Computed values

[mTASK] BaSrSn₂S₆ (#38): mean electron effective mass = 0.24 m_e
[r2SCAN] Co₃Ge (#139) (remark: doubtful): net magnetic moment = 0.96 μB/atom
[r²SCAN+rVV10] beta-BaHfP₂O₈, -0.75% biaxial strain in the (0001) plane: computed smallest direct gap = 5.180 eV
[r²SCAN+rVV10+SOC] Ga₄Al₃P₄As₃ (#160): mean electron effective mass = 0.39 m_e
[HSE06+D3] ZrAs₂O₆F₂ (#164) (remark: doubtful: two programs disagree under rVV10): lattice constant c = 6.093 Å
[SevenNet-0 (machine-learned potential)] Mg₆SnPbNF (#216): volume = 18.0 Å³/atom
[PET-OMAD-S (machine-learned potential)] In₂Ga₂As₃Sb (#156), +1.6% uniaxial strain along [1-100]: energy relative to the unstrained cell = 1.227 meV/atom, uniaxial stress, positive in tension = 0.920 GPa
[PBEsol] LaPtGe (#194) (remark: doubtful): resistivity from phonons at 300 K (in the basal plane) = 93.01 μΩ cm, resistivity from phonons at 300 K (along c) = 140.9 μΩ cm, electron-phonon coupling constant λ = 1.568, electrons' mean free path at 300 K = 1.302 nm; vs observed: LaPtGe (tetragonal LaPtSi-type, ordered ternary variant of alpha-ThSi2, I41md): electron–phonon coupling constant = 0.67 (by McMillan's formula, specific heat and Tc)
[PET-OMAD-S (machine-learned potential)] Zn₃Pb₃Se₅Te (#156) (remark: without LO-TO splitting): highest zone-center phonon frequency = 214 cm-1
[r2SCAN] Co₂ZrGe₂ (#139), -1.6% biaxial strain in the (110) plane (remark: without LO-TO splitting): highest zone-center phonon frequency = 349 cm-1
[SG4] GaAl₄N₅ (#44), +0.5% uniaxial strain along [100]: volume = 10.6 Å³/atom
[MACE-MPA-0 (machine-learned potential)] Cs₆B₂AsP₃ (#1): volume = 38.5 Å³/atom
[HSE06] La₂ScInO₆ (#148): lowest optical phonon at the zone centre (negative if imaginary) = -76.46 cm⁻¹
[WC] Ti₆InSn (#187): density of states within about 0.2 eV of the Fermi level = 0.935 states/eV per atom
[r2SCAN] BaAlZn₂ (#225): mean Fermi velocity = 9.368 10⁵ m/s, Drude plasma energy (mean over directions) = 6.086 eV, resistivity times mean free path, ρλ (mean over directions) = 12.22 10⁻¹⁶ Ω m²
[PET-OMat-S (machine-learned potential)] AgZn₂BO₄ (#121): bulk modulus = 143 GPa
[HSE06] BaIrRhO₆ (#149), -1% uniaxial strain along [0001] (remark: doubtful): computed band gap = 0.46 eV
[PBEsol] PdGa₃ (#63) (remark: doubtful: it relaxed to a cell whose proportions differ from the given one's by over 8%; without LO-TO splitting): highest zone-center phonon frequency = 275 cm-1
[LDA] Al₂B₃N₅ (#160), -2.25% biaxial strain in the (0001) plane: volume = 7.2 Å³/atom
[PBEsol] CaZn3SeTe3 (R3m), +1.6% biaxial strain in the (0001) plane, other dimensions held: energy relative to the unstrained cell = 4.644 meV/atom, mean in-plane stress, positive in tension = 1.521 GPa
[r2SCAN] ScAg (#63): volume = 20.4 Å³/atom; vs observed: ScAg (Pm-3m): volume = 19.86 Å³/atom (diffraction)
[PBEsol+D3] ZnSiSe3 (R-3): computed band gap = 0.75 eV
[PBEsol] HgZnS2 (Pmc21): bulk modulus = 68 GPa
[HSE06] Ag₂Ga₂SSe₃ (#5), +1.6% biaxial strain in the (001) plane: lattice constant a = 12.54 Å, lattice constant b = 6.100 Å, lattice constant c = 5.831 Å, density = 5.272 g/cm³, mean distance to the nearest neighbour = 2.425 Å, shortest distance from Ga to its first shell of neighbours = 2.320 Å
[rMS-RPBEl] FrAgS (Cmcm): computed band gap = 2.20 eV
[PET-OMAD-S (machine-learned potential)] LaAgMgAl4 (P4/mmm) (remark: without LO-TO splitting): highest zone-center phonon frequency = 290 cm-1
[r2SCAN] LiYPtSn (F-43m): formation energy = -1.01 eV/atom
[SevenNet-l3i5 (machine-learned potential)] Zn₂Sn₂AsBi₂Sb (#1): bulk modulus = 38 GPa
[HSE06] LaInF₆ (#148): computed band gap = 8.12 eV
[HSE06] K₂Li₂ThO₄ (#12), -2.25% biaxial strain in the (001) plane, other dimensions held: computed smallest direct gap = 4.746 eV
[PBEsol] PbZn₃Te₄ (#160): volume = 31.5 Å³/atom
[PET-OMAD-S (machine-learned potential)] Hf₂TiAlC₄ (#47): shear modulus (Hill average) = 135.2 GPa, Young's modulus (Hill average) = 339.3 GPa, Poisson's ratio (Hill average) = 0.255, longitudinal speed of sound in a polycrystal = 6.804 km/s, transverse speed of sound in a polycrystal = 3.903 km/s, elastic Debye temperature = 576.5 K